Ta2VB4C (R-3m, rhombohedral) was studied in DFT (r2SCAN), where its volume equals 9 A^3/atom.
Within r2SCAN+U, Ni9O10 (C2/m, monoclinic) is found to have an E_f of -1.1 eV atom⁻¹.
Within DFT (r2SCAN), Re2RuC (P-6m2, hexagonal) is found to have a density of 16.69 g/cm^3, a cohesive energy of 7.28 eV atom⁻¹ and a N(E_F) of 0.42 per eV per atom.
Within r2SCAN+rVV10, SnAsTe (P-3m1, trigonal) is found to have an E_f of -0.1 eV atom⁻¹.
Within DFT (PBE), CsAl2I7 (I41md) is found to have an E_f of -0.9 eV atom⁻¹.
Within DFT (r2SCAN), Na3Co2O6 (Fdd2, orthorhombic) is found to have a density of 4.10 g/cm^3, a ΔE vs. competing phases of 69 meV atom⁻¹, a cohesive energy of 4.02 eV atom⁻¹ and a N(E_F) of 0.19 per eV per atom.
KRe3O2N4 (Cm, monoclinic) was studied in r2SCAN+rVV10, where its calculated band gap E_g equals 0.4 eV.
MnFeIr4 (P4/mmm, tetragonal) was studied in DFT (r2SCAN), where its highest magnetic moment on any atom equals 3.42 Bohr magnetons, its spontaneous magnetization equals 0.00 T, its absolute DOS spin polarization at E_F equals 0.0 % and its energy of the lowest non-ferromagnetic order relative to the ferromagnetic state equals -250 meV per magnetic atom.
LiCo2O3 (C2/m) was studied in r2SCAN+U, where its density equals 5.54 g/cm^3 and its ΔE vs. competing phases equals 44 meV atom⁻¹.
Within DFT (r2SCAN), K2IrClF5 (Cmcm, orthorhombic) is found to have a density of 4.03 g/cm^3, a ΔE vs. competing phases of 20 meV atom⁻¹ and a cohesive energy of 3.85 eV atom⁻¹.
Within DFT (PBE), Nb6RhSb (Pm-3, cubic) is found to have a density of 9.06 g/cm^3, a cohesive energy of 6.50 eV atom⁻¹ and a N(E_F) of 1.66 per eV per atom.
Nb3SeBr5 (P-1) (no spin) was studied in r2SCAN+D4, where its volume equals 26 A^3/atom.
Within r2SCAN+rVV10, Rb2AgScCl6 (Fm-3m, cubic) is found to have a density of 3.28 g/cm^3, a ΔE vs. competing phases of 1 meV atom⁻¹ and a cohesive energy of 3.81 eV atom⁻¹.
TiO2 (Fd-3m, cubic) (without spin polarization) was studied in r2SCAN+U, where its E_f equals -3.1 eV atom⁻¹. In the lab, TiO2 (rutile, P42/mnm) shows a formation enthalpy of -930 kJ/mol.
palmierite-type Sr3V2O8 was studied in DFT (r2SCAN), where its density equals 4.48 g/cm^3, its ΔE vs. competing phases equals -90 meV atom⁻¹ and its cohesive energy equals 6.01 eV atom⁻¹.
K2Pd3Te4 (Fmmm, orthorhombic) was studied in DFT (r2SCAN), where its density equals 5.48 g/cm^3, its ΔE vs. competing phases equals -4 meV atom⁻¹ and its cohesive energy equals 3.27 eV atom⁻¹.
Na3As (P6_3cm, hexagonal) was studied in DFT (r2SCAN), where its electronic part of the relative permittivity at the r²SCAN level equals 7.33.
Li2CrN2 (P-4m2, tetragonal) was studied in DFT (r2SCAN), where its volume equals 9 A^3/atom.
Within DFT (r2SCAN), GdCo2Si2 (I4/mmm, tetragonal) is found to have a highest magnetic moment on any atom of 7.11 Bohr magnetons, a spontaneous magnetization of 0.00 T, an absolute DOS spin polarization at E_F of 0.0 % and an energy of the lowest non-ferromagnetic order relative to the ferromagnetic state of -31.5 meV per magnetic atom.
hexagonal LaBr3 was studied in DFT (PBE), where its net magnetization equals 0.0 μ_B/atom.
Within r2SCAN+rVV10, CsPbSb (P63mc) is found to have a density of 6.09 g/cm^3, a ΔE vs. competing phases of 20 meV atom⁻¹ and a cohesive energy of 2.67 eV atom⁻¹.
Within a learned potential, which relaxed it where DFT didn't, BeMn4S5 (P3m1, trigonal) is found to have a MLIP equilibrium volume V_0 of 20.56 A^3/atom, a ΔE_f (MLIP-only relaxation) of -1.079 eV atom⁻¹ and an energy above the convex hull after relaxation with a machine-learned potential alone of 83 meV atom⁻¹.
Within DFT (r2SCAN), As (P2/m, monoclinic) is found to have a density of 4.82 g/cm^3, a cohesive energy of 2.85 eV atom⁻¹ and a N(E_F) of 0.064 per eV per atom. In experiments on As (R-3m), the cohesive energy is 302.5 kJ/mol (enthalpy of atomisation). In experiments on As (grey, R-3m), the density is 5.73 g/cm³ (293 K).
NiB (I41/amd) was studied in DFT (r2SCAN), where its volume equals 8 A^3/atom. In experiments on NiB (Cmcm), the volume is 8.02 Å³/atom (diffraction).
HgSi2O4Cl2 (R-3m) was studied in r2SCAN+rVV10, where its net magnetization equals 0.0 μ_B/atom.
Within r2SCAN+rVV10, Mn2PCl (P4mm, tetragonal) is found to have a density of 3.63 g/cm^3, a ΔE vs. competing phases of 369 meV atom⁻¹ and a cohesive energy of 3.57 eV atom⁻¹.
Within DFT (r2SCAN), Zr2Fe9Si8 (P6/mmm, hexagonal) is found to have a volume of 13 A^3/atom.
B36O5 (Cm) was studied in hybrid DFT (HSE06), where its calculated band gap E_g equals 3.5 eV.
YCl3 (P6_3/mmc, hexagonal) was studied in r2SCAN+rVV10, where its net magnetization equals 0.0 μ_B/atom.
Li2VBr4 (Cmmm, orthorhombic) was studied in r2SCAN+U, where its volume equals 23 A^3/atom.
Within HSEsol, Na2AuAs (Cmcm, orthorhombic) is found to have a calculated minimum direct band gap of 0.73 eV, a density of 5.96 g/cm^3 and a ΔE vs. competing phases of -71 meV atom⁻¹.
Within DFT (PBE), Bi2GeO5 (Cmc2_1, orthorhombic) is found to have an E_f of -1.4 eV atom⁻¹.